Simulation summary

Formula  Space group  Case  expt.  Theory  Remark  Result
intermetallic NpCo₂  #227  -  ordered moment = 0.5 μB (powder, for Np, 5 K, polarized neutron diffraction at 60 kOe)  LDA  -  density of states within about 0.2 eV of the Fermi energy 1.970 states/eV per atom; DOS spin polarization near E_F 43.55 %; largest local magnetic moment (spin contribution) 1.757 μB
HfZrCu2Ga2  P-6m2  -  -  r²SCAN+SOC  -  density of states within about 0.4 eV of the Fermi energy 0.622 states/eV per atom
C₁₀HgMn₂O₁₀  #2  -  -  r²SCAN+rVV10  doubtful  CBM effective mass 3.68 m₀
In₂Ga₂BAs₅  #8  -1% [100] uniaxial strain  -  HSE06  -  average volume per atom 22.5 Å³ per atom
manganese vanadium boride MnVB₆  #8  -  -  r2SCAN  -  density of states within about 0.2 eV of the Fermi energy 0.235 states/eV per atom; DOS spin polarization near E_F 28.30 %; largest local magnetic moment (spin contribution) 1.463 μB
zirconium palladium selenide Zr₆PdSe₂  #189  external pressure of 5 GPa  -  LDA  -  density of states within about 0.2 eV of the Fermi energy 0.584 states/eV per atom
Ti5Rh3  Im-3m  -  -  r2SCAN  -  formation energy -0.65 eV/atom
In₅P₃Sb₂  #44  +1.5% (001) biaxial strain  -  GAM  -  average volume per atom 31.2 Å³ per atom